Computed values

| Compound | Space group | Case | Method | Remark | Result | experiment |
|---|---|---|---|---|---|---|
| Ba3SnS5 | Pnma | In on Sn's site | r2SCAN, against HSE06's band edges | - | defect's donor level, below the conduction-band bottom 2.19 eV; dopant acceptor level above the valence-band top 0.87 eV; defect's deepest level, from the nearer band edge 0.87 eV | - |
| Tm2Rh3Ge5 | C2/c | - | r²SCAN | - | formation energy -0.80 eV/atom | - |
| KHg₄Ga₅S₁₂ | P1 | - | r²SCAN | - | binding energy of a hydrogen-like donor 21.97 meV; orbital radius of a hydrogen-like donor 25.4 Å; static permittivity that screens a point charge 12.9 | - |
| KInSe₂ | I4/mcm | - | r²SCAN | - | volume 28.8 Å³/atom | KInSe2 (C2/c): volume = 31.17 Å³/atom (diffraction) |
| LaHf2N3 | Immm | - | PBEsol | - | magnetic moment 0.00 μB/atom | - |
| CdZnSi2P4 | I-4 | - | HSE06 | - | formation energy -0.32 eV/atom | - |
| ordered GeSe₀.₇₅S₀.₂₅ | P6₃mc | - | r2SCAN+rVV10 | - | formation energy -0.25 eV/atom | - |
| Gd₂O₃ (gadolinium(III) oxide) | P6₃mc | face: (0 0 1) | a learned potential, on slabs that it relaxed and DFT didn't | - | mean surface energy of the equilibrium shape, from slabs that a learned potential relaxed and DFT didn't 0.95 J/m²; share of the equilibrium shape on its main form of face, from slabs that a learned potential relaxed and DFT didn't 53 %; flatness of the equilibrium shape, from slabs that a learned potential relaxed and DFT didn't 2.29; elongation of the equilibrium shape, from slabs that a learned potential relaxed and DFT didn't 1; sphericity of the equilibrium shape, from slabs that a learned potential relaxed and DFT didn't 0.81; share of the equilibrium shape on {001}, from slabs that a learned potential relaxed and DFT didn't 53 % | - |
| Ra₃Ge₂Si₂Se | Ima2 | - | r2SCAN+rVV10 | - | magnetic moment 0.00 μB/atom | - |
| Cs3TiS3 | C2/m | - | HSE06 | - | theoretical band gap 1.25 eV | - |
| Ti6Al2Ge4C3 | C2/c | - | r²SCAN | - | shear modulus 88 GPa; Young's modulus 217 GPa | - |
| Cu₃PaSe₄ | P4̄3m | - | HSE06 | - | theoretical least direct gap 1.27 eV; theoretical band gap with spin-orbit coupling 1.22 eV | - |
| Ga₂Ge₂O₇ | C2/c | - | r²SCAN | - | density 4.98 g/cm³; energy above competing phases 36 meV/atom; cohesive energy 4.93 eV/atom | - |
| Ba₃Pt₇Ag₈ | P6̄2m | - | r²SCAN | - | theoretical band gap 0.00 eV | - |
| MnCo3Ga4 | Im-3m | - | OFR2 | the magnetic order is undecided | largest atomic moment 1.47 μB; magnetisation 0.06 T; size of the spin polarisation at Fermi level 58 %; lead of parallel spins over the best other order 6 meV per magnetic atom | - |
| KAlTe2 | C2/c | - | r2SCAN+rVV10 | - | volume 35.2 Å³/atom | - |
| rhombohedral BFO | - | ion: O, by: vacancy, directions: 3 | r2SCAN (on a learned potential's structures, which DFT didn't relax again where its forces were small, with any size correction from that potential's own relaxations) | here with no correction for the supercell's size | migration barrier for O by vacancies in all three directions 0.31 eV | - |
| K2AuAs | Cmcm | - | r²SCAN | - | density 4.93 g/cm³; energy above competing phases -56 meV/atom; cohesive energy 2.63 eV/atom | - |
| Na₂ZrSn₂O₇ | P1̄ | - | r2SCAN+rVV10 | - | magnetic moment 0.00 μB/atom | - |
| Sc₃Cu₄Au | P4/mmm | - | r²SCAN | - | volume 16.0 Å³/atom | - |
| Sc₅Zr₃N₈ | R3̄m | - | r²SCAN | - | shear modulus 175 GPa; Young's modulus 420 GPa | - |
| Dy₂Ge₃O₉ | P1̄ | - | r²SCAN | - | formation energy -2.60 eV/atom | - |
| ZrTaRu₂ | Fm3̄m | - | r²SCAN | - | formation energy -0.52 eV/atom | - |
| NaLa₃SiSe₃ | I4₁32 | - | r²SCAN | - | magnetic moment 0.00 μB/atom | - |
| YScN₂ | R3̄m | - | HSE06 | - | volume 12.9 Å³/atom | - |
| Pt₁₄CuGe | R3m | - | PBEsol | - | shear modulus 63 GPa; Young's modulus 175 GPa | - |
| BaIn₂SiSe₆ | I422 | (100)-oriented surface, against: water | band alignment (HSE06, as a correction to r2SCAN+rVV10) | - | margin for making hydrogen at pH 7 by HSE06 0.46 eV; margin for making oxygen at pH 7 by HSE06 1.05 eV; limiting margin for splitting neutral water by HSE06 at the most stable face 0.46 eV | - |
| PrAg₁₆Ga₈Al₇Se₃₂ | P1 | - | HSEsol | 4f moments left out | magnetic moment 0.00 μB/atom | - |
| IrBe | P6̄m2 | - | r²SCAN | - | density 14.70 g/cm³; energy above competing phases 118 meV/atom; cohesive energy 5.93 eV/atom; states at Fermi level 0.28 per eV per atom | - |
| Cd5Te4Se | P3m1 | Sb on Te's site | r2SCAN+rVV10, against HSE06's band edges | - | defect's deepest level, from the nearer band edge 0.57 eV; defect's acceptor level, above the valence-band top 0.60 eV; defect's classical barrier to capture 0.23 eV; peak energy of the acceptor's emission 0.40 eV | - |
| Na₈Ta₂WSe₁₂ | Cc | - | r2SCAN+rVV10 | - | density 4.51 g/cm³; energy above competing phases 32 meV/atom; cohesive energy 3.92 eV/atom | - |
| Ni₆O₅(O₂) | P3̄m1 | - | r2SCAN+U | - | largest atomic moment 1.66 μB; magnetisation 0.00 T; lead of parallel spins over the best other order -92.8 meV per magnetic atom | - |